Compound	Space group	Theory	Result	experimental value
weissbergite (TlSbS2)	P-1	r2SCAN+D4	static dielectric constant ε_0 46	static permittivity = 11.891 (300 K)
post-perovskite CaIrO3	-	AM05	site-resolved spin magnetic moment of Ir 0.12 Bohr magnetons	-
rock-salt LaTe	Fm-3m	r²SCAN	polycrystalline shear modulus G 23.2 GPa; orientation-averaged Young's modulus 61.5 GPa; effective isotropic Poisson ratio 0.324; elastic tensor component C11 145 GPa; elastic tensor component C12 14.6 GPa; elastic tensor component C13 14.6 GPa	-
tetragonal Mn3O4	I4_1/amd	optB88-vdW	unit-cell parameter a 5.752 Å; cell length c 9.410 Å	a = 5.763, c = 9.471 Å (tetragonally distorted spinel, ceramic, X-ray diffraction)
α-PdSn2	-	OFR2	unit-cell parameter a 6.492 Å; cell length c 24.441 Å	a = 6.491, c = 24.353 Å (diffraction)
geikielite (MgTiO3)	-	r2SCAN+D3	bulk modulus K 184 GPa	bulk modulus = 161 GPa (single crystal, high-pressure single-crystal X-ray diffraction)
YAu3	Pmmn	HSE06+D3	formation enthalpy -0.7 eV/atom	-
EuZn2P2	P-3m1	rev-vdW-DF2	longitudinal sound velocity 4.64 km/s; shear sound velocity 2.67 km/s; Debye temperature θ_D 327 K	-
hexagonal Ce7Ni3	P6_3mc	RPBE	net magnetization 0.3 μB per atom	-
hexagonal Ti2InC	P6_3/mmc	r2SCAN+D4	elastic tensor component C33 272 GPa; elastic tensor component C44 95.6 GPa; elastic tensor component C66 119 GPa	-
demicheleite-(Cl) (BiSCl)	Pnma	vdW-DF2	calculated bandgap energy 1.8 eV	band gap = 1.89 eV (experimental value quoted from Springer Materials)
L21 Pd2TiIn	-	LDA	site-resolved spin magnetic moment of Ti 0.00 Bohr magnetons	-